Computed values

r2SCAN gives the (110) surface of chalcopyrite GaAlAs2 [I-42d] an ionization energy of 5.40 eV.
r2SCAN predicts that Hf2CN [P4/mmm] has a volume of 12.0 Å³ per atom.
HSE06 gives BeCo2O4 [Imma] a κ_ph(300 K) along a from HSE06 Boltzmann transport calculations of 43.24 W/m·K, a κ_lat along the b axis at 300 K from the phonon Boltzmann equation in HSE06 of 33.26 W/m·K, a κ_L,c (300 K, BTE, HSE06) of 36.37 W/m·K, a phonon mean free path at 50% cumulative lattice thermal conductivity at 300 K (BTE, HSE06) of 97.8 nm, a direction-averaged LTC in the isotopically pure limit at 300 K (phonon BTE at the HSE06 level) of 37.67 W/m·K and a Γ_4ph/Γ_total of heat-carrying modes (300 K, BTE, HSE06) of 2.0 %.
HSE06 gives NaLi2Al3N12 [Pmn21, #31] a calculated band gap of 3.96 eV.
r²SCAN+rVV10 predicts that a (001)-oriented surface of SbTe4 [C2/m, #12] has a surface energy of 0.24 J m-2.
r2SCAN predicts that NiFe3 [Pm-3n, #223] has a maximum magnetic moment on an individual atom of 2.89 μB, a magnetization of 2.29 T, a spin polarization ratio at the Fermi energy (absolute value) of 65 % and a ferromagnetic stabilization energy relative to the lowest competing magnetic order of 215 meV per magnetic atom.
r2SCAN gives Hf4CN3 [Pm-3m, #221] a volume of 11.8 Å³ per atom.
r2SCAN gives lanthanum gallium garnet [Ia-3d, #230] a negative of the reaction energy with ice of 0.20 eV per molecule and a first-step mass uptake from ice of 1.9 %.
r2SCAN predicts that WSi2 [Cccm] has a G-modulus of 190 GPa and a Young's modulus E of 450 GPa. When WSi2 (I4/mmm) is measured, the shear modulus is 204 GPa and the Young's modulus is 468 GPa.
r2SCAN gives beta-hafnium molybdate a bulk modulus B of 107 GPa.
r2SCAN gives Ca4Mn4Sn3Sb [P4mm] a formation energy of -0.57 eV per atom.
r2SCAN predicts that Sc3SeS3 [I4132, #214] has a volume of 21.1 Å³ per atom.
r²SCAN+U predicts that AgCu3V4O12 [R3] has a formation energy of -1.75 eV per atom.
r²SCAN+rVV10 gives TlKSe [P21/m, #11] a net magnetization of 0.00 μ_B/atom.
r2SCAN predicts that the (11-21) surface of SrCo2Al9 [P6/mmm] (no spin) has a surface energy of 1.48 J m-2.
r²SCAN+U predicts that Fe2BiLaO6 [R3, #146] has a G-modulus of 71 GPa and a Young's modulus E of 183 GPa.
r²SCAN+rVV10 predicts that In4Ba2AsP3 [P3m1, #156] has a bulk modulus B of 54 GPa.
r2SCAN gives KZn13 [Fm-3c] a volume of 16.0 Å³ per atom. Measurements on KZn13 (Fm-3c) find a volume of 16.94 Å³/atom (diffraction).
r2SCAN gives Bi8Mg24N7 [Pm-3m, #221] a net magnetization of 0.00 μ_B/atom.
r²SCAN+rVV10 predicts that BaLi4Se3 [R-3m, #166] has a G-modulus of 26 GPa and a Young's modulus E of 62 GPa.
PBEsol predicts that a (112)-oriented surface of MoAl5GaBa4O16 [I-4m2, #119] has a surface energy of 1.01 J m-2.
a model fitted to full electron-phonon transport (PBEsol, on bands fitted to HSE06's, with spin-orbit coupling) predicts that BeCd4Te5 [I-4, #82] has a maximum power factor S²σ with electrons as carriers of 8 μW/(cm K²).
r²SCAN+D4 predicts that molybdenum dioxide [P63/mmc, #194] has a bulk modulus B of 106 GPa.
r2SCAN predicts that Mo7Mn2Zn3Mg3ON14 [P3m1, #156] has a phonon mean-free-path at a normalised accumulated thermal conductivity of 0.5 at 300 K (Peierls–Boltzmann equation, r²SCAN) of 18.9 nm, a four-phonon scattering fraction for heat-carrying modes at 300 K from the Boltzmann transport equation with r2SCAN of 11.5 % and a r2SCAN isotope effect P = (κ_pure − κ_nat)/κ_nat on the lattice thermal conductivity at 300 K of 18.7 %.
r²SCAN+rVV10 predicts that GeSi2 [I41/amd, #141] has a mass density of 3.43 g/cm³ and a cohesion energy of 4.56 eV per atom.
a learned potential, on a structure that the potential relaxed and DFT didn't predicts that Cs3AlH2CO2 [Pbca, #61] has a mean atomic volume of the structure optimised with a machine-learned potential and not with DFT of 20.43 Å³ per atom, an energy of formation ΔE_f from a machine-learned interatomic potential at the geometry optimized with that potential rather than DFT of -1.136 eV per atom and a MLP-predicted formation energy with respect to competing phases for a structure relaxed by the MLP only, without DFT of 271 meV atom⁻¹.
r2SCAN gives ScBa3Ge [P4/nmm, #129] a spin polarization P of the electric current (P < 0 for minority spin) of 0.00 %, a minimum plasma frequency over all directions of 0.90 eV, a largest plasma energy ħω_p along any direction of 1.39 eV, a product of bulk resistivity and electron mean free path of 70.0 10⁻¹⁶ Ω m², a minimum ρλ over the transport axes of 58.6 10⁻¹⁶ Ω m² and a ρλ along the worst axis of 114.9 10⁻¹⁶ Ω m².
HSE06 predicts that In2Cs2O3 [R32, #155] has a calculated direct gap E_g^dir of 2.33 eV.
Boltzmann equation in PET-MAD, on a structure that the potential relaxed and DFT didn't gives ZnAlAsSe [R3m] (temperature: 300, grain: 20) a wave-like tunneling fraction of κ_L at 300 K from the Boltzmann transport equation with a machine learning potential of 0.74 %, a four-phonon scattering fraction for heat-carrying phonons at 300 K (BTE, MLIP) of 13.2 %, a MLIP-BTE mean free path Λ_50 at 50% thermal conductivity accumulation at 300 K of 99.9 nm, an aa component of the lattice thermal conductivity tensor at 300 K (phonon Boltzmann equation, ML interatomic potential) of 19.84 W/m·K, a lattice contribution to the thermal conductivity along b at 300 K (Boltzmann transport, ML interatomic potential) of 19.84 W/m·K and a MLIP-based BTE lattice thermal conductivity along c at 300 K of 12.65 W/m·K.
r²SCAN+rVV10 predicts that CdHgGeS4 [I-4, #82] has a volume of 23.2 Å³ per atom.
r2SCAN predicts that zinc-blende GeC [F-43m] has a mass density of 5.90 g/cm³ and a cohesion energy of 5.38 eV per atom.
a model fitted to full electron-phonon transport (PBEsol, on bands fitted to HSE06's) predicts that AlIn3O6 [R-3, #148] (carriers: electrons) has a maximum n-type power factor (direction-averaged, from a model fitted to full matrix elements) of 5.4 μW/(cm K²).